Experimentally, Cs2NaTbCl6 (Fm-3m) has an optical gap of 5.08 eV (nanostructure, UV-vis absorption). r2SCAN+rVV10 predicts that elpasolite Cs₂NaTbCl₆ (remark: 4f levels left out) has a calculated band gap of 5.7 eV. r²SCAN gives CoIn8(PF6)7F6 (space group P-1) an elastic shear modulus of 5 GPa and an E of 14 GPa. r2SCAN+rVV10 gives Rb₂Ca₂Si₂O₇ (space group P3̄1m) a calculated density of 3.90 g/cm³, an E_compound − E_competing phases of 5 meV atom⁻¹ and a crystal binding energy relative to isolated atoms of 5.73 eV/atom. the study of a defect (r2SCAN, along one configuration coordinate) gives Fe_Si in 8H-silicon carbide (space group P6₃mc) a defect emission linewidth (FWHM) at T = 300 K of 0.34 eV and a Huang-Rhys factor of the defect of 2.3. r²SCAN gives Sc₂MnNi₃ (space group R3̄m) an area-averaged γ of the equilibrium crystal shape (ECS) of 1.905 J/m2, a flatness of the crystal's equilibrium form of 1.01, a degree of elongation of the equilibrium particle shape of 1, a sphericity of the Wulff shape of 0.98 and a ΔEf (5 nm particle) of -0.228 eV/atom. HSE06 gives MoSeS (space group P-3m1) a calculated smallest direct gap of 1.99 eV. LDA gives Nb₅C₂ (space group C2/c) a bulk modulus of 234 GPa. r2SCAN+rVV10 gives La₁₀Sn₄O₃ (space group I4/mmm) a calculated density of 6.89 g/cm³, an E_compound − E_competing phases of 24 meV atom⁻¹, a crystal binding energy relative to isolated atoms of 5.43 eV/atom and an electronic DOS g(EF) of 0.85 per eV per atom. r²SCAN gives MgZr3O (space group Cmcm) a magnetic moment per atom of 0.0 Bohr magnetons per atom. r²SCAN gives a (211) slab of TaOs₃ (space group Pm3̄m) a work function Φ of 4.7 eV. r²SCAN gives Ge15TcTe8Se8 (space group P1) an atomic volume of 26 Å³/atom. r2SCANh predicts that La₁₇Bi₆ScO₃₆ (space group P1) has a calculated SOC-corrected band gap of 3.54 eV and a calculated density of 6.58 g/cm³. r2SCAN+rVV10 gives the (100) surface of SmScO3 (space group Pnma) (remark: 4f levels left out) an electron affinity χ from a semilocal functional of 1.49 eV and an ionization potential (semilocal DFT) of 6.49 eV. r²SCAN gives La₂Zn₂O₅ (space group C2/c) a calculated density of 6.29 g/cm³, an E_compound − E_competing phases of 86 meV atom⁻¹ and a crystal binding energy relative to isolated atoms of 5.47 eV/atom. r2SCAN+rVV10 predicts that ZnSn(BO₃)₂ (space group R3̄) has a depth of the in-gap state of the self-trapped hole of 1.41 eV and a hole self-trapping energy of 0.365 eV. r2SCAN+rVV10 predicts that a (111̄) slab of C₂SO₄F₄ (space group P2₁/c) has a γ_surf of 0.1 J/m2. r²SCAN gives Pb₆GeO₈ (space group P6₃mc) a formation enthalpy of -1.4 eV/atom. r²SCAN predicts that Sc₁₆AgAl₄₇ (space group I4/mmm) has a bulk modulus of 94 GPa. r²SCAN gives TiV₃C₂ (space group Cm) (spin-restricted) a calculated density of 5.52 g/cm³, a crystal binding energy relative to isolated atoms of 6.23 eV/atom and an electronic DOS g(EF) of 0.688 per eV per atom. r2SCAN+rVV10 predicts that a (301̄) slab of Mg₃Hg₂Se₅ (space group C2) has a γ_surf of 0.5 J/m2. r²SCAN gives LiPd₇ (space group Fm3̄m) a calculated density of 10.68 g/cm³, an E_compound − E_competing phases of -17 meV atom⁻¹, a crystal binding energy relative to isolated atoms of 3.94 eV/atom and an electronic DOS g(EF) of 1.10 per eV per atom. RPBE predicts that the (010) surface of In3AsSe2 (space group Immm) has a *OH adsorption energy ΔE from RPBE of 0.69 eV. r²SCAN gives IrGe₄ (space group P3₁21) a calculated density of 9.16 g/cm³, an E_compound − E_competing phases of 38 meV atom⁻¹, a crystal binding energy relative to isolated atoms of 4.65 eV/atom and an electronic DOS g(EF) of 0.23 per eV per atom. r2SCAN+rVV10 gives ThNiSn (space group F4̄3m) a calculated density of 9.74 g/cm³, an E_compound − E_competing phases of -93 meV atom⁻¹ and a crystal binding energy relative to isolated atoms of 5.64 eV/atom. HSE06 predicts that SrGaAlS₄ (space group Fddd) has a calculated smallest direct gap of 4.21 eV. r2SCANh gives NaAg₇Ga₈O₁₆ (space group P1) an atomic volume of 13 Å³/atom. r²SCAN predicts that Nᵢ in HfNb₅C₄ (space group C2/m) has a binding energy Eb of one inserted N atom of 2.86 eV, a partial atomic volume of a single added N atom of 0.8 Å3 and a change in the cell's net magnetic moment due to a single nitrogen interstitial of 0.00 μ_B. r²SCAN gives a (010) slab of Mo₂BC (molybdenum borocarbide) (space group Cmcm) (slab: large) an energy of adsorption of CO (r²SCAN meta-GGA) of -1.447 eV. Experiment gives SiO2 (amorphous, fused quartz fiber) a density of 2.2 g/cm³. Experiment gives SiO2 (phase not stated) a cohesive energy of 445.8 kcal/mol (atomization energy per formula unit). r²SCAN gives siliceous ferrierite (SiO2) (space group Immm) a calculated density of 1.77 g/cm³, an E_compound − E_competing phases of 19 meV atom⁻¹ and a crystal binding energy relative to isolated atoms of 6.45 eV/atom. r²SCAN predicts that Mn₃Ni₂RhP₃ (space group Amm2) has an elastic shear modulus of 76 GPa and an E of 195 GPa. r²SCAN gives infinite-layer CaCuO₂ a degree of elongation of the equilibrium particle shape of 1, a flatness of the crystal's equilibrium form of 1.39, a fraction of the Wulff shape covered by the predominant {hkl} family of 38 %, an area-averaged γ of the equilibrium crystal shape (ECS) of 1.24 J/m2, a ΔEf (5 nm particle) of -1.889 eV/atom and a sphericity of the Wulff shape of 0.94. r²SCAN predicts that TaIr (space group Pmma) has a calculated density of 19.55 g/cm³, an E_compound − E_competing phases of 10 meV atom⁻¹, a crystal binding energy relative to isolated atoms of 8.18 eV/atom and an electronic DOS g(EF) of 0.71 per eV per atom.